In4NP2As (P1), Pb substituting for In (site 3 of 4), 1 in 16 by r2SCAN+rVV10 (remark: doubtful: the moment doesn't fit the electron count, so bands are partly filled on this k-mesh) => calculated widest gap near the Fermi level 0.766 eV, calculated gap between filled and empty levels 0.000 eV
Cu3Au-type PtNi3, (111) surface plane, 6.2 Å thick film by HSE06 => net magnetic moment 0.83 μB/atom
rock-salt LaN (Fm-3m) by MACE-MPA-0 (machine-learned potential) => bulk modulus 124 GPa; vs measured: bulk modulus 135.5 GPa (powder, high-pressure XRD)
tetragonal Fe3Co4Ni5 (P-4m2), neutral Co antisite on the Ni site (Co_Ni) (site 3 of 3), 48 atoms per supercell by BEEF-vdW => density of states within about 0.4 eV of the Fermi level 0.851 states/eV per atom, spin polarisation near the Fermi level -52.11 %, net spin moment of the cell 70.35 μB, largest spin moment on one atom 2.706 μB
tetragonal YCuP (I41md), (110) surface plane, 5.5 Å thick film by PBEsol => surface energy 1.49 J/m2
monoclinic Mg2ZrO4 (C2/m), (010) surface plane, 8.3 Å thick film by optB86b-vdW (remark: doubtful: it includes the strain energy of another functional's geometry) => surface energy 1.63 J/m2
tetragonal Y4ScS5 (I4/mmm), neutral S vacancy defect (Vac_S) (next to 1 Sc and 5 Y), 50 atoms per supercell by r²SCAN => density of states within about 0.4 eV of the Fermi level 0.464 states/eV per atom
CsRbO2Cl (Cm), (010) surface, 9.7 Å film by MACE-MPA-0 (machine-learned potential) => surface energy 0.22 J/m2
monoclinic Fe2Pt2Pd5 (C2/m), (100) surface plane, 8.2 Å thick film by r²SCAN => net magnetic moment 1.06 μB/atom
UO2F2, Se on the F site (Se_F) in a sheet, 1 of 14 replaced by BEEF-vdW (remark: doubtful: it includes the strain energy of another functional's geometry) => substitution energy 5.73 eV
cubic Ti6Rh7Al16 (Fm-3m), Au on the Rh site (Au_Rh) (site 1 of 2), 1 of 7 replaced by r²SCAN => density of states within about 0.4 eV of the Fermi level 0.397 states/eV per atom
orthorhombic Ba5Ag3 (Fmmm), Mg on the Ag site (Mg_Ag) (10-fold site), 1 of 12 replaced by HSE06 => density of states within about 0.4 eV of the Fermi level 0.828 states/eV per atom